First-principles data

chalcopyrite LiInTe2 [I-42d, #122] (temperature: 300) was studied in HSE06, where its κL,c (300 K, BTE, HSE06) equals 7.09 W/m·K.

Mn2Rh [Cmcm, #63] was studied in r2SCAN, where its density equals 8.45 g/cm³, its ΔE vs. competing phases equals -29 meV/atom, its cohesive energy of the solid equals 4.36 eV/atom and its DOS at the Fermi level equals 0.45 per eV per atom.

Within r2SCAN, Sc3ReB7 [Cmcm, #63] is found to have a formation enthalpy of -0.80 eV/atom.

Within r2SCAN+rVV10, Ni4InSb [Cmcm, #63] is found to have a formation enthalpy of -0.15 eV/atom.

Y4Ga4O11 [P1, #1] was studied in HSE06, where its calculated Eg^dir equals 3.08 eV.

Within HSEsol, TlPbBr3 [Cmcm, #63] (remark: without LO-TO splitting) is found to have an ω_max(Γ) of 144 1/cm.

Within r2SCAN+D4, Li5BiS4 [Immm, #71] is found to have a magnetization M of 0.00 μ_B/atom.

Measurements on Rb4CdCl6 (R-3c) find a formation enthalpy of -2180 kJ/mol (by solution calorimetry). Within r2SCAN, Rb4CdCl6 [R-3c, #167] is found to have a formation enthalpy of -2.03 eV/atom.

Within r2SCAN+rVV10, Sn2MoO5 [P21/c] is found to have a rigidity modulus of 17 GPa and an elastic modulus of 42 GPa.

Experiment gives Ge(SeO3)2 (P21/c) a density of 4.336 g/cm³ (α, monoclinic, single crystal, X-ray density from lattice parameters). Ge(SeO3)2 [P2_1/c, #14] was studied in r2SCAN, where its density equals 4.26 g/cm³, its ΔE vs. competing phases equals -48 meV/atom and its cohesive energy of the solid equals 4.01 eV/atom.

Within HSE06, LuSnSbO6 [P2_1/c, #14] is found to have a magnetization M of 0.00 μ_B/atom.

the TlP (331) surface [F-43m, #216] was studied in r2SCAN, where its surface formation energy equals 0.41 J m⁻².